At the GGA-PBE level, CdMgSSe (P3m1) (+1% equibiaxial strain in (11$\bar{2}$0)) shows a strain normal to the (11-20) plane of -0.991 %.
At the r²SCAN level, cubic K$_{2}$SiF$_{6}$ (+3% biaxial (001) strain at constant perpendicular cell length) (remark: without LO-TO splitting) shows a highest zone-center phonon of 737 cm⁻¹. In the lab, unstrained K2SiF6 (cubic, Fm-3m) shows a highest zone-centre phonon of 722 cm⁻¹ (powder, infrared and INS).
According to GGA-PBE, TaNb$_{2}$N$_{3}$ (C2/m) (at 2.5 gigapascals) has a longest distance from N to its first shell of neighbours of 2.284 Å and a change in volume of -0.793 %.
At the rigid-ion Morse (force field) level, NiZnO$_{2}$ (Cm) (remark: not the ground state) shows a shear modulus (Hill average) of 35.69 GPa, a Young's modulus (Hill average) of 99.11 GPa, a highest zone-centre vibration of the computed cell of 661.5 cm⁻¹, a Poisson's ratio (Hill average) of 0.389, a longitudinal speed of sound in a polycrystal of 5.962 km/s and a transverse speed of sound in a polycrystal of 2.546 km/s.
According to r²SCAN, MoSi$_{2}$C$_{3}$ (P3m1) has a volume of 11.2 Å³ per atom.
At the GGA-PBE level, TiVSi$_{2}$ (Pmmm) shows a formation energy of -0.42 eV per atom.
At the GGA-PBEsol level, ZrNbMo$_{2}$ (P2/m) shows a lattice constant a of 2.876 Å, a lattice constant b of 4.445 Å, a lattice constant c of 5.399 Å, a density of 9.154 g/cm³, a mean distance to the nearest neighbour of 2.741 Å and a β of the conventional cell of 98.72 °.
At the r²SCAN level, Na$_{2}$ScTa$_{2}$O$_{8}$ (P4/mmm) shows a density of states within about 0.4 eV of the Fermi level of 0.332 states/eV per atom.